Calculated properties

## TiNiGe (P-62m), -1.6% (10-10) biaxial strain
DFT-LDA results
density of states within about 0.2 eV of the Fermi level: 0.644 states/eV per atom

## In$_4$NPAs$_2$ (P3m1), at p = 4 GPa
DFT-LDA results
density of states within about 0.2 eV of the Fermi level: 0.095 states/eV per atom

## BaPdBi$_2$ (Cmcm), cell parameters taken from BaNiBi$_2$
optPBE-vdW results
density of states within about 0.2 eV of the Fermi level: 0.292 states/eV per atom

## Ag$_5$Pd$_3$ (Amm2)
r2SCAN meta-GGA results
density of states within about 0.2 eV of the Fermi level: 0.368 states/eV per atom

## NiZn2Ga (P63/mmc)
r2SCAN meta-GGA results
density of states within about 0.2 eV of the Fermi level: 0.243 states/eV per atom

## HfWSi (P-62m)
DFT-LDA results
density of states within about 0.2 eV of the Fermi level: 0.959 states/eV per atom

## double perovskite barium iron molybdenum oxide (Fm-3m), -2.4% (110) biaxial strain
SOGGA results
density of states within about 0.2 eV of the Fermi level: 0.180 states/eV per atom
spin polarisation near the Fermi level: -99.80 %
largest spin moment on one atom: 3.694 μB
expt.: unstrained Ba2FeMoO6 (Fm-3m): ordered moment = 4.1 μB (for Fe, 10 K, neutron powder diffraction)

## Ti$_4$GaC$_2$S (P-6m2)
r2SCAN meta-GGA results
density of states within about 0.2 eV of the Fermi level: 0.275 states/eV per atom